Computed values

compound	space group	functional	B0 [GPa]	lab value
cubic calcium titanium oxide	No. 221	PET-MAD-S 1.6 (machine-learned potential)	189	CaTiO3 (Pnma): bulk modulus 170 GPa (in situ X-ray diffraction equation of state)
NaReO4	I41/a	DFT-PBE	23	-
CaLuScTe2Se2	P2/m	PET-OMat-S (machine-learned potential)	39	-
scandium aluminum arsenide ScAlAs2	No. 141	MACE-MPA-0 (machine-learned potential)	79	-